Compound  Space group  Functional  Result  observed
Be  P6₃/mmc, hexagonal  MACE-MPA-0 (machine-learned potential)  bulk modulus 169 GPa  bulk modulus 114 GPa (hcp, single crystal, 300 K, single-crystal XRD under compression)
Ga5P3As2  R3m  vdW-DF2  V/N 24.1 Å³ per atom  -